Task: estimate the PBE0@PBE result for the (100) face of SnGeO$_4$ (Cmmm, #65) (16.3 Å film).
Answer: conduction band minimum below the vacuum level 6.88 eV

Measurements on GdN (Fm-3m) find a band gap of 0.95 eV (film, 95 nm, optical absorption).
Task: estimate the DFT-LDA result for the (001) face of GdN (Fm$\bar{3}$m, #225) (12.2 Å film).
Answer: calculated VBM–CBM gap 0.00 eV

Q: What does GGA-PBEsol give for SnGe2N4 (P21/m)?
A: The longitudinal wave velocity of the polycrystalline aggregate is 6.489 km s⁻¹, the aggregate shear-wave velocity V$_S$ is 3.139 km s⁻¹ and the elastic Debye temperature θ$_D$ is 438.6 K.

Task: estimate the LDA (VWN) result for Zn substituting for Au (site 2 of 2) in Au$_3$Cu$_3$Sn$_2$ (Amm2, #38) (16.7% Zn).
Answer: density of states N(E) averaged over approximately E$_F$ ± 0.4 eV 0.291 states/eV per atom

Task: estimate the GGA-PBE result for the neutral Si vacancy in 3R-CaSi$_2$ (R$\bar{3}$m, #166) (under -1.2% of biaxial strain in the (0001) plane, 48-atom cell, Si-rich) (remark: doubtful: it includes the strain energy of another functional's geometry).
Answer: E$_{form}$ 2.38 eV

Q: What does GGA-PBE give for Co substituting for Ir in IrPd$_2$ (P$\bar{3}$m1, #164) (1 in 9)?
A: The lattice parameter a is 2.758 Å, the length of lattice vector c is 6.758 Å, the mean distance between the dopant and its 12 nearest neighbours is 2.731 Å and the lattice volume change on a per-atom basis is -0.622 %.

Task: estimate the GGA-PBEsol result for vanadium substituting for Mo in MoAlB (C2/c, #15) (1 in 10).
Answer: density of states N(E) averaged over approximately E$_F$ ± 0.4 eV 0.231 states/eV per atom

Task: estimate the RPBE result for the (001) surface of pyrite-type PtBi2 (Pa-3) (6.7 Å film) (remark: doubtful: it includes the strain energy of another functional's geometry).
Answer: surface energy 0.58 J m-2

Task: estimate the TPSS result for a film with its surfaces parallel to the (11$\bar{2}$0) planes of Ga$_2$AlP$_2$Sb (about 8 Å thick (on the ordered crystal's own axes)).
Answer: calculated minimum direct band gap 1.267 eV

Q: What does rev-vdW-DF2 give for the (110) face of MgAg$_2$Al (Fm$\bar{3}$m, #225) (6.9 Å film) (remark: doubtful: it includes the strain energy of another functional's geometry)?
A: The surface energy is 0.99 J m-2.

Experimentally, GeTe (R3m) has an electron affinity of 4.2 eV (2e+20 carriers per cm³, from Al-Al2O3-GeTe junction, tunnelling).
Q: What does HSE06@PBE give for the (11$\bar{2}$0) face of alpha-GeTe (R3m, #160) (6.2 Å film)?
A: The conduction band minimum below the vacuum level is 4.11 eV.

Q: What does GGA-PBEsol give for a neutral interstitial Li atom in SnGeSi$_{10}$ (P1, #1) (24-atom cell)?
A: The calculated largest gap near E$_F$ is 0.222 eV and the calculated electronic gap between occupied and empty levels is 0.000 eV.

Q: What does PBE+D4 give for a 2D form of Ga$_4$TeSe$_2$S (P2/m, #10) (1 layer) (remark: doubtful)?
A: The VBM depth below vacuum is 5.53 eV.

Task: estimate the DFT-LDA result for the (010) face of GeSiC (C2/m, #12) (3.4 Å film) (remark: doubtful).
Answer: density of states N(E) averaged over approximately E$_F$ ± 0.2 eV 0.182 states/eV per atom

Task: estimate the RPBE result for WTi$_7$N$_8$ (P$\bar{3}$m1, #164).
Answer: density of states N(E) averaged over approximately E$_F$ ± 0.4 eV 0.544 states/eV per atom

Q: What does DFT-LDA give for VCoNiSi$_3$ (R3m, #160)?
A: The density of states N(E) averaged over approximately E$_F$ ± 0.4 eV is 0.568 states/eV per atom.

Task: estimate the GGA-PBEsol result for the (001) surface of Fe4Co (I4/mmm) (7.0 Å film).
Answer: surface energy 3.03 J m-2

Q: What does GGA-PBEsol give for Na$_2$HF (P4/mmm, #123)?
A: The bulk modulus is 36 GPa.

Task: estimate the PBE+D3(BJ) result for the neutral S vacancy (site 2 of 4) in WMoS$_4$ (R3m, #160) (24-atom cell).
Answer: average outward relaxation of the first-neighbor shell around the defect -0.031 Å and largest host-atom relaxation distance 0.042 Å

Q: What does PBE+D3(BJ) give for the neutral Br vacancy in ZrNBr (Pmmn, #59) (24-atom cell) (remark: doubtful: the moment doesn't fit the electron count, so bands are partly filled on this k-mesh)?
A: The total spin magnetic moment of the cell is 0.777 μB and the maximum atom-resolved spin moment is 0.107 μB.

Task: estimate the vdW-DF-cx result for the neutral In vacancy (site 2 of 5) in Au$_4$In$_7$Sb (Amm2, #38) (24-atom cell).
Answer: density of states N(E) averaged over approximately E$_F$ ± 0.4 eV 0.354 states/eV per atom

Q: What does GGA-PBE give for the (11$\bar{2}$0) face of AsP (R3m, #160) (5.4 Å film)?
A: The VBM depth below vacuum is 4.97 eV.

Task: estimate the PET-OMat-S (machine-learned potential) result for a neutral Rh-on-P antisite defect in antifluorite Rh$_2$P (24-atom cell, Rh-rich).
Answer: E$_{form}$ 2.45 eV

Task: estimate the GGA-PBE result for the neutral Mg vacancy (site 2 of 2) in Mg$_2$SnSiN$_4$ (I$\bar{4}$, #82) (32-atom cell, from the pure elements).
Answer: E$_{form}$ 5.30 eV

Q: What does GGA-PBE give for the (111) face of PdSb$_2$ (Pa$\bar{3}$, #205) (7.5 Å film) (remark: doubtful: it includes the strain energy of another functional's geometry)?
A: The surface energy is 0.88 J m-2.

Task: estimate the GGA-PBE result for the (100) face of NbW$_2$CN$_2$ (C2, #5) (12.1 Å film).
Answer: density of states N(E) averaged over approximately E$_F$ ± 0.2 eV 0.346 states/eV per atom

Task: estimate the vdW-DF result for the (111) face of Ru$_2$P (Fm$\bar{3}$m, #225) (15.8 Å film) (remark: doubtful: it includes the strain energy of another functional's geometry).
Answer: surface energy 1.61 J m-2

Q: What does r²SCAN give for MnSe (R-3m)?
A: The maximum atom-resolved spin moment is 4.349 μB.

Q: What does MACE-MPA-0 (machine-learned potential) give for Cu$_5$Al (P2/m, #10)?
A: The Voigt–Reuss–Hill shear modulus is 42.95 GPa and the E$_{VRH}$ is 115.9 GPa.

Task: estimate the GGA-PBEsol result for Au substituting for Fe in full-Heusler TaFe$_2$Al (1 in 16) (remark: doubtful: the moment doesn't fit the electron count, so bands are partly filled on this k-mesh).
Answer: total spin magnetic moment of the cell 1.668 μB and maximum atom-resolved spin moment 0.418 μB

Q: What does GGA-PBE give for the (11$\bar{2}$0) face of AgAlTe$_2$ (R$\bar{3}$m, #166) (4.1 Å film)?
A: The conduction band minimum below the vacuum level is 3.39 eV.

Q: What does GGA-PBEsol give for the (110) face of zinc blende TaC (11.9 Å film)?
A: The density of states N(E) averaged over approximately E$_F$ ± 0.2 eV is 0.390 states/eV per atom.